| Crystal | Case | Functional | Volume per atom [Å^3/atom] | measured |
|---|---|---|---|---|
| K2NiF4-type Ba2SnO4 | -1% [001] uniaxial strain | r2SCAN meta-GGA | 16 | unstrained Ba2SnO4 (I4/mmm): volume 16.17 Å³/atom (diffraction) |